Simulation summary

Formula & Symmetry & System & Functional & Remark & Volume per atom [Å³/atom] & expt. \\
\hline
VWN2 & R-3m & - & PET-OMat-S (machine-learned potential) & - & 9.6 & - \\
Nb2S3Se & P3m1 & - & optB88-vdW & - & 20.8 & - \\
WNb3S8 & P-6m2 & +2% biaxial strain in the (0001) plane & PBE+D3(BJ) & - & 19.0 & - \\
AlGaN2 & P3m1 & - & MACE-MPA-0 (machine-learned potential) & - & 11.2 & - \\
HgCTe2 & R3m & - & LDA & - & 23.4 & - \\
carobbiite (KF) & - & +0.8% biaxial strain in the (001) plane & r²SCAN & - & 19.0 & unstrained KF (Fm-3m): volume = 19.11 Å³/atom (diffraction) \\
Ti2RuFe & P4/mmm & - & PBE & - & 13.8 & - \\
tetragonal BaTiO3 & P4mm & at 2.5 GPa & rigid-ion Morse (force field) & doubtful & 12.6 & BaTiO3 (P4mm) at ambient pressure: volume = 12.86 Å³/atom (diffraction) \\